Crystal, Space group, Case, Theory, Remark, Result, lab value
WTiO4, Cmmm, -3% uniaxial strain along [100], DFT (PBEsol), -, theoretical band gap 0.00 eV, -
V4GeSn3, P2/m, -, DFT (PBEsol), -, theoretical band gap 0.00 eV, -
Mg2ZnO3, P-3m1, +0.8% uniaxial strain along [0001], DFT (PBEsol), -, lowest optical phonon at the zone centre (negative if imaginary) 134.4 cm⁻¹; mean electronic relative permittivity 3.805; long-wavelength refractive index (mean over directions) 1.950; birefringence (extraordinary less ordinary index) -0.016, -
1T-TiSe2, -, -0.5% biaxial strain in the (0001) plane, PBE+D3(BJ), without LO-TO splitting, highest zone-center phonon 316 cm-1, -
WMoAl10, P312, -1% uniaxial strain along [1-100], DFT-LDA, -, density of states within about 0.4 eV of the Fermi level 0.194 states/eV per atom, -
ordered SrZr0.5Ti0.5O3, I4/m, +3% biaxial strain in the (110) plane, HSE06 hybrid DFT, -, theoretical smallest direct gap 3.889 eV, -
Sr2ZrNbO6, P4/mmm, -, DFT-LDA, -, density of states within about 0.2 eV of the Fermi level 0.228 states/eV per atom, -
Cd2Zn6SeS5Te2, Cmm2, -1% biaxial strain in the (001) plane, DFT (PBE), doubtful, hole mass (harmonic mean over directions) 0.259 m_e, -
FeNiB2, Amm2, +1.5% uniaxial strain along [100], DFT (PBE), -, longest distance from Fe to its first shell of neighbours 2.163 Å; mean transverse strain -0.517 %, -
TaSe2, -, "2D slab, on the lattice of TaS2", r2SCAN meta-GGA, -, work function 4.73 eV, -
GeSe, -, 2D slab, DFT-LDA, -, lowest optical phonon at the zone centre (negative if imaginary) 69.66 cm⁻¹, -
epsilon-InSe, P-6m2, -1.6% biaxial strain in the (0001) plane, DFT-LDA, without LO-TO splitting, highest zone-center phonon 237 cm-1, unstrained InSe (P-6m2): highest zone-centre phonon 226 cm⁻¹ (Raman scattering)